compound & symmetry & theory & lattice parameter a [Å] & length of lattice vector c [Å] & experiment \\
\hline
LiBa4Ga5Se12 & P-421c & PBE+D3 & 13.593 & 6.501 & a = 13.591, c = 6.515 Å (93 K, diffraction) \\